According to r2SCAN, InGaN2 in R3m (remark: without LO-TO splitting) has a top zone-centre optical mode of 663 cm⁻¹.
According to rigid-ion Morse (force field), cubic TiBaO3 (-0.8% isotropic strain within the (001) plane) (remark: without LO-TO splitting) has a top zone-centre optical mode of 652 cm⁻¹. Experimentally, unstrained TiBaO3 (P4mm) has a highest zone-centre phonon of 515 cm⁻¹ (single crystal, Raman).
According to PBE, the lithium bismuth niobium oxide Li2BiNbO6 in R3 (remark: without LO-TO splitting) has a top zone-centre optical mode of 726 cm⁻¹.
At the PBE level, ordered Zr0.5Ti0.5O2 in I-4m2 (+4.5% isotropic strain within the (001) plane) (remark: without LO-TO splitting) shows a top zone-centre optical mode of 562 cm⁻¹. Measurements on unstrained Zr0.5Ti0.5O2 (alloy, Pbcn) find a highest zone-centre phonon of 799 cm⁻¹ (Raman spectroscopy).
According to PBEsol+D3(BJ), zinc-blende GaP (remark: without LO-TO splitting) has a top zone-centre optical mode of 376 cm⁻¹. When it is measured, the highest zone-centre phonon is 367.3 cm⁻¹ (zinc blende, 300 K, Raman scattering).
According to PET-OMat-S (machine-learned potential), the strontium manganese phosphide SrMnP2 in P4/nmm (remark: not the ground state; without LO-TO splitting) has a top zone-centre optical mode of 388 cm⁻¹.
According to LDA, an isolated sheet of CdSnSSe (under an in-plane biaxial strain of +1.6%) (remark: without LO-TO splitting) has a top zone-centre optical mode of 257 cm⁻¹.
According to PET-OMat-S (machine-learned potential), the hafnium titanium molybdenum nitride Hf2Ti2MoN5 in I4mm (remark: without LO-TO splitting) has a top zone-centre optical mode of 612 cm⁻¹.
According to PBE, the copper indium gallium oxide Cu2InGaO4 in P-3m1 (+2.4% biaxial strain parallel to (0001), zero out-of-plane strain) (remark: without LO-TO splitting) has a top zone-centre optical mode of 658 cm⁻¹.
At the PBEsol level, a sheet of WMoTe4 (+1% biaxial strain in its plane) (remark: without LO-TO splitting) shows a top zone-centre optical mode of 285 cm⁻¹.
At the CHGNet 0.3.0 (machine-learned potential) level, InGaAsSb in P3m1 (+3% shear strain between [0001] and [1-100]) (remark: without LO-TO splitting) shows a top zone-centre optical mode of 152 cm⁻¹.
According to MACE-MPA-0 (machine-learned potential), the magnesium copper oxide MgCuO2 in Pmn2_1 (remark: without LO-TO splitting) has a top zone-centre optical mode of 523 cm⁻¹.
At the PET-MAD-S 1.6 (machine-learned potential) level, B2 CoAl in Pm-3m (+2.25% uniaxial strain along [001], other dimensions held) (remark: without LO-TO splitting) shows a top zone-centre optical mode of 341 cm⁻¹.
According to PBEsol, intermetallic Na3Hg in Fm-3m (external pressure of 6 GPa) (remark: without LO-TO splitting) has a top zone-centre optical mode of 191 cm⁻¹.
At the SevenNet-l3i5+D3(BJ) (machine-learned potential) level, 3R-MoS2 in R3m (sheared by +0.75% between the [0001] and [11-20] axes) (remark: without LO-TO splitting) shows a top zone-centre optical mode of 460 cm⁻¹. As measured, unstrained MoS2 (P63/mmc) has a highest zone-centre phonon of 470 cm⁻¹ (300 K, infrared reflectivity).
At the PBEsol level, the thallium bismuth telluride TlBiTe2 in R-3m (remark: without LO-TO splitting) shows a top zone-centre optical mode of 115 cm⁻¹.